Calculated properties

Y4RuAg3 [P4/mmm] by PET-OMat-S (machine-learned potential) (remark: without LO-TO splitting) -> top zone-centre optical mode 194 cm⁻¹
IrPtNi$_2$Si$_2$ [P4mm, no. 99] by PBEsol (remark: without LO-TO splitting) -> top zone-centre optical mode 454 cm⁻¹
La6BiSe12 [R-3] by MACE-MPA-0 (machine-learned potential) (remark: without LO-TO splitting) -> top zone-centre optical mode 172 cm⁻¹
anti-NiAs-type niobium(III) nitride, (11$\bar{2}$0)-plane biaxial strain: +1%, cell clamped out of plane by PBEsol (remark: without LO-TO splitting) -> top zone-centre optical mode 638 cm⁻¹
TiMoPd [P4/nmm, no. 129], in the unit cell of VMoPd by PBEsol (remark: without LO-TO splitting) -> top zone-centre optical mode 305 cm⁻¹
InGa3SbAs3 [Amm2], at 0.5 GPa by r2SCAN (remark: without LO-TO splitting) -> top zone-centre optical mode 254 cm⁻¹
In3GaP3As [Pm], -2.25% biaxial strain in the (001) plane, other dimensions held by PET-OMAD-S+D3(BJ) (machine-learned potential) (remark: without LO-TO splitting) -> top zone-centre optical mode 378 cm⁻¹
Nb$_4$Au [I4/m, no. 87] by HSE06 (remark: without LO-TO splitting) -> top zone-centre optical mode 235 cm⁻¹
α-silver gallate [R$\bar{3}$m, no. 166], uniaxial strain ε = +2% along [11$\bar{2}$0] by LDA (remark: without LO-TO splitting) -> top zone-centre optical mode 674 cm⁻¹; vs observed: unstrained AgGaO2 (3-layer polytype, R-3m): highest zone-centre phonon = 674 cm⁻¹ (powder, Raman)
MgHfPd$_2$ [Fm$\bar{3}$m, no. 225] by HSE06 (remark: without LO-TO splitting) -> top zone-centre optical mode 261 cm⁻¹
ordered Cd$_{0.75}$Hg$_{0.25}$S$_{0.5}$Se$_{0.5}$ [R3m, no. 160], +2% isotropic strain within the (10$\bar{1}$0) plane by Stillinger-Weber (force field) (remark: without LO-TO splitting) -> top zone-centre optical mode 352 cm⁻¹
Cd$_2$ZnO$_3$ [Cc, no. 9], at a pressure of 10 GPa by PBEsol (remark: without LO-TO splitting) -> top zone-centre optical mode 482 cm⁻¹
WZn7 [Fm-3m] by PBEsol (remark: without LO-TO splitting) -> top zone-centre optical mode 232 cm⁻¹
nickel orthogermanate [Fd$\bar{3}$m, no. 227] by PET-OMat-S (machine-learned potential) (remark: without LO-TO splitting) -> top zone-centre optical mode 703 cm⁻¹
Hg2Ag3 [C2/m] by MACE-MPA-0 (machine-learned potential) (remark: without LO-TO splitting) -> top zone-centre optical mode 108 cm⁻¹
ordered Mg$_{0.5}$Zn$_{0.5}$Hf$_{0.5}$Ti$_{0.5}$N$_2$ [P2/m, no. 10], (001)-plane biaxial strain: +2.4%, cell clamped out of plane by r2SCAN (remark: without LO-TO splitting) -> top zone-centre optical mode 670 cm⁻¹